NiRu5 in P-6m2, at 20 GPa | HSEsol | calculated band gap: 0.00 eV
tetra-auricupride (AuCu) | RPA@r²SCAN | formation energy: -0.07 eV per atom [experiment: formation enthalpy = -18 kJ/mol (at 320 K, by liquid tin solution calorimetry)]
LiRhS2 in P-3m1 | PET-OMat-S (machine-learned potential) (remark: without LO-TO splitting) | highest zone-center phonon frequency: 320 cm⁻¹
As2Bi3Ga2In3 in R3m | HSE06 hybrid DFT | calculated band gap: 0.00 eV
CuGa2Ti in P4/mmm | PET-OMAD-S (machine-learned potential) | lowest optical phonon at the zone centre (negative if imaginary): 121.1 cm⁻¹
LaMg2Zn2 in I4/mmm, -2% equibiaxial strain in (110) | r2SCAN meta-GGA | volume: 22.4 Å³ per atom
Hg2MgS4Zn in I-42m | DFT-LDA | volume: 22.5 Å³ per atom
FeN2 (iron dinitride) in Pnnm | SCAN+rVV10 (remark: doubtful: it relaxed to a cell whose proportions differ from the given one's by over 8%) | density of states within about 0.2 eV of the Fermi level: 0.409 states/eV per atom | spin polarisation near the Fermi level: -63.75 % | largest spin moment on one atom: 1.808 μB
Ca2Zn3La in P4/mmm | r2SCAN meta-GGA | formation energy: -0.26 eV per atom
S3SeTe2Zr3 in Cm, -1.5% equibiaxial strain in (001) | rVV10 | volume: 26.3 Å³ per atom
HfNbSnTi in P4mm | PET-OMat-S (machine-learned potential) (remark: without LO-TO splitting) | highest zone-center phonon frequency: 243 cm⁻¹
CuBi2CrO6 in C2/m | LDA+U (remark: doubtful) | net magnetic moment: 0.10 μB per atom
BNbSe in R-3m | r²SCAN+D3(BJ) | formation energy: -0.93 eV per atom
As2Nb5P4Ta in Imm2, -2% equibiaxial strain in (001) | DFT (PBEsol) (remark: without LO-TO splitting) | highest zone-center phonon frequency: 398 cm⁻¹
CaO4 in P2/m | rVV10 (remark: without LO-TO splitting) | highest zone-center phonon frequency: 1326 cm⁻¹
Ag2HgPbS2Te2 in Fmm2 | r2SCAN meta-GGA | volume: 29.9 Å³ per atom
ordered Ba0.5Sr0.25Ca0.25 in Cmm2 | DFT (PBEsol) | longitudinal speed of sound in a polycrystal: 2.409 km/s | transverse speed of sound in a polycrystal: 1.312 km/s | elastic Debye temperature: 117.0 K
Cu2MgO4Si in C2/m | r2SCAN meta-GGA | density: 4.993 g/cm³ | mean distance to the nearest neighbour: 1.831 Å | lattice constant a: 11.32 Å | lattice constant b: 2.830 Å | lattice constant c: 5.099 Å | β of the conventional cell: 97.73 °
Hf4SnC2Se in P-6m2 | r2SCAN meta-GGA | volume: 16.6 Å³ per atom
NPdV2 in R-3m | DFT (PBEsol) | density of states within about 0.2 eV of the Fermi level: 0.804 states/eV per atom | mean Fermi velocity: 3.493 10⁵ m/s | shear modulus (Hill average): 102.0 GPa | Young's modulus (Hill average): 267.6 GPa | elastic constant C11: 403.8 GPa | elastic constant C12: 146.2 GPa
ordered LiCl0.75Br0.25 in Pm-3m, +2.4% equibiaxial strain in (001) | PET-OMat-S (machine-learned potential) | lowest optical phonon at the zone centre (negative if imaginary): -44.72 cm⁻¹
Ag2BPd6 in Fm-3m | PET-MAD-S 1.6 (machine-learned potential) | volume: 14.8 Å³ per atom
Al5CuHf in P4/mmm | r²SCAN-L | volume: 16.3 Å³ per atom
Ba2Br5ClSr in Cm | AM05 | mean electron effective mass: 0.34 electron masses